Simulation summary

hexagonal CdTe (space group P6_3mc, no. 186), biaxially strained by +1.6% in the (0001) plane; DFT (PBE); volume: 36.6 Å³ per atom [observed: unstrained CdTe (F-43m): volume 34.01 Å³/atom (diffraction)]
SnZrS4, free-standing 2D crystal; DFT (PBE); hole mass (harmonic mean over directions): 0.343 m_e
ZnMg3S4 (space group R-3m, no. 166), at p = 6 GPa; DFT (PBEsol); lattice constant a: 3.560 Å; lattice constant c: 34.83 Å; density: 3.474 g/cm³; mean distance to the nearest neighbour: 2.508 Å; shortest distance from Zn to another atom: 2.479 Å
Fe2ScAlO6 (space group R3, no. 146); DFT (PBEsol) (remark: doubtful); mean electron effective mass: 2.44 electron masses